DFT results

LDA run on GaBi5 in C2/c, at p = 6 GPa finished: mean atomic volume = 26.5 Å³ per atom
LDA run on Ge2CdBr6 in P-31m finished: mean atomic volume = 26.3 Å³ per atom
GGA-PBEsol run on LuMn2B6 in Immm finished: mean atomic volume = 8.6 Å³ per atom
r²SCAN run on Pt6Ag2Zn in Fmmm finished: mean atomic volume = 15.4 Å³ per atom
r²SCAN run on TaMo15 in Pm-3m finished: mean atomic volume = 15.8 Å³ per atom
rev-vdW-DF2 run on Zr2VSSe5 in P3m1 finished: mean atomic volume = 22.8 Å³ per atom
r²SCAN run on L10 TiRh, biaxial ε∥ = -1%, (001) plane finished: mean atomic volume = 14.6 Å³ per atom; vs measured: unstrained TiRh (P4/mmm): volume 14.95 Å³/atom (diffraction)
r²SCAN run on TaNb2W5 in Amm2 finished: mean atomic volume = 16.6 Å³ per atom
GGA-PBEsol run on Pt2Ni in P-3m1 finished: mean atomic volume = 13.7 Å³ per atom
LDA run on MnCo2PtNi4 in P4/mmm finished: mean atomic volume = 10.8 Å³ per atom
GGA-PBEsol run on Sc3TaCo4 in P4/mmm, biaxial ε∥ = +1%, (001) plane finished: mean atomic volume = 14.6 Å³ per atom
GGA-PBEsol run on NaHCl2 in Pnnm, +4.5% uniaxial strain parallel to [010] finished: mean atomic volume = 21.1 Å³ per atom
SevenNet-0 (machine-learned potential) run on Y5Mo2O12 in C2/m, +1.5% uniaxial strain along [100] finished: mean atomic volume = 13.7 Å³ per atom; vs measured: unstrained Y5Mo2O12 (C2/m): volume 13.10 Å³/atom (diffraction)
GGA-PBEsol run on CuBGe4N4 in P-43m (remark: doubtful: two programs disagree under PBEsol) finished: mean atomic volume = 26.9 Å³ per atom
PET-OMat-S (machine-learned potential) run on YScRh2Te2 in P-4m2 finished: mean atomic volume = 22.0 Å³ per atom
PET-OMat-S (machine-learned potential) run on Ta4AlGa in Cmmm finished: mean atomic volume = 17.4 Å³ per atom